Formula  Symmetry  Case  Theory  Remark  Atomic volume [A^3/atom]  experimental value
WMo<sub>2</sub>CrC<sub>4</sub>  #25  Pmm2-ordered, unlike-pair fraction 44%  PBEsol  -  10  -
NiPt  Amm2  -  PET-OMat-S (machine-learned potential)  -  13  -
Cd<sub>6</sub>S<sub>2</sub>SeTe<sub>3</sub>  #8  (001) in-plane biaxial strain of -2%  Stillinger-Weber (force field)  -  29  -
Pb3GeO  Pm-3m  -  MACE-MPA-0 (machine-learned potential)  -  25  -
La<sub>4</sub>AgS<sub>7</sub>  #12  (010) in-plane biaxial strain of -1.2%  r2SCAN  -  25  -
PdNi<sub>2</sub>Ge<sub>4</sub>  #166  -  PET-OMat-S (machine-learned potential)  -  16  -
KLiSn4I10  I422  -  PBEsol  -  35  -
SrGaSiH  #156  (10-10) in-plane biaxial strain of -1.2%  r2SCAN  -  18  unstrained SrGaSiH (P3m1): volume = 19.00 Å³/atom (diffraction)
MoIrCo<sub>3</sub>Ni<sub>3</sub>  #115  -  r2SCAN  doubtful  12  -
Mg4Sn3  Immm  -  r2SCAN  -  23  -
NaCdCO<sub>3</sub>F  #187  -  r2SCAN+D4  -  13  -
Ga<sub>2</sub>GeTe  #43  I-4 ordering  MACE-MPA-0 (machine-learned potential)  -  27  -